Within DFT-r2SCAN, KSbSe2 in P-1 is found to have a calculated E_gap of 1.74 eV.

Ag2WO4 in Pnn2 (based on the r2SCAN crystal structure) was studied in r2SCAN0, where its calculated smallest valence-to-conduction band separation at the same k-point equals 3.96 eV. Experiment gives Ag2WO4 (Pnn2) an optical gap of 3.22 eV (at an unstated temperature, on a commercial sample).

Tl2TeBr6 in P4/mnc was studied in DFT-PBEsol, where its mean atomic volume equals 32.0 Å³/atom. In the lab, it shows a volume of 33.10 Å³/atom (diffraction).

PrB6 in Pm-3m was studied in HSEsol, where its formation energy from the elements equals -0.53 eV/atom.